Simulation summary

rock-salt lanthanum arsenide [#225], -2.4% biaxial strain in the (001) plane by CHGNet 0.3.0 (machine-learned potential) (remark: without LO-TO splitting) => highest zone-center phonon 95 cm⁻¹
wurtzite cadmium selenide, +1.5% biaxial strain in the (0001) plane, other dimensions held by PBEsol (remark: without LO-TO splitting) => highest zone-center phonon 178 cm⁻¹
Hf₄Zr₃N₇ [#166] by MACE-MPA-0 (machine-learned potential) (remark: without LO-TO splitting) => highest zone-center phonon 470 cm⁻¹
Li₂PdSe₂ [#71] by PBE (remark: without LO-TO splitting) => highest zone-center phonon 411 cm⁻¹
Sn₃GeSi₆ [#160] by GFN1-xTB (tight binding) (remark: without LO-TO splitting) => highest zone-center phonon 451 cm⁻¹
InSbSe₂Te [#160], -1% biaxial strain in the (0001) plane by MACE-MPA-0+D3(BJ) (machine-learned potential) (remark: without LO-TO splitting) => highest zone-center phonon 202 cm⁻¹
Ge₁₁Si [#156] by GFN1-xTB (tight binding) (remark: without LO-TO splitting) => highest zone-center phonon 311 cm⁻¹
PbSiGe₂ [#115] by PBE (remark: without LO-TO splitting) => highest zone-center phonon 337 cm⁻¹
fct iron platinum, +0.8% biaxial strain in the (001) plane by SevenNet-0 (machine-learned potential) (remark: without LO-TO splitting) => highest zone-center phonon 142 cm⁻¹
TaVN₂ [#156] by PET-OMat-S (machine-learned potential) (remark: without LO-TO splitting) => highest zone-center phonon 562 cm⁻¹
SrHfSb₂Se₂ [#99] by PBE (remark: without LO-TO splitting) => highest zone-center phonon 172 cm⁻¹
L10 PtPd [P4/mmm], -0.5% biaxial strain in the (001) plane by vdW-DF-C09 (remark: without LO-TO splitting) => highest zone-center phonon 214 cm⁻¹
AgCuCl2 [P3m1], +2.4% biaxial strain in the (0001) plane by PBE (remark: without LO-TO splitting) => highest zone-center phonon 228 cm⁻¹
TiHfSi₂ [#47] by PET-MAD-S 1.6 (machine-learned potential) (remark: without LO-TO splitting) => highest zone-center phonon 360 cm⁻¹
NiCuAl₂ [#160] by EAM (force field) (remark: doubtful: it relaxed to a cell whose proportions differ from the given one's by over 8%; without LO-TO splitting) => highest zone-center phonon 299 cm⁻¹
MgZnO₂ [#156], -1% biaxial strain in the (0001) plane by PBE (remark: without LO-TO splitting) => highest zone-center phonon 524 cm⁻¹
scandium aluminate [#74] by rigid-ion Morse (force field) (remark: without LO-TO splitting) => highest zone-center phonon 854 cm⁻¹
niobium arsenide [#109], +2% biaxial strain in the (001) plane, other dimensions held by PBEsol (remark: without LO-TO splitting) => highest zone-center phonon 251 cm⁻¹; vs experiment: NbAs (I41md): highest zone-centre phonon 268 cm⁻¹ (at room temperature, by Raman spectroscopy, on a single crystal)
Fe₂PCl [#115] by PET-OMat-S (machine-learned potential) (remark: without LO-TO splitting) => highest zone-center phonon 299 cm⁻¹
Cu3Al [P4/mmm], -1.5% uniaxial strain along [001] by EAM (force field) (remark: without LO-TO splitting) => highest zone-center phonon 311 cm⁻¹
AgCu₂Ni [#216] by EAM (force field) (remark: without LO-TO splitting) => highest zone-center phonon 213 cm⁻¹
cubic gallium antimonide, +3% uniaxial strain along [111], other dimensions held by LDA (remark: without LO-TO splitting) => highest zone-center phonon 220 cm⁻¹; vs experiment: unstrained GaSb (zinc blende, F-43m): highest zone-centre phonon 225.6 cm⁻¹ (Raman scattering)
ZrTiN2 [P4/mmm], +3% uniaxial strain along [001], other dimensions held by PET-MAD-S 1.6 (machine-learned potential) (remark: without LO-TO splitting) => highest zone-center phonon 534 cm⁻¹
cubic strontium hafnate by MACE-MPA-0+D3(BJ) (machine-learned potential) (remark: without LO-TO splitting) => highest zone-center phonon 592 cm⁻¹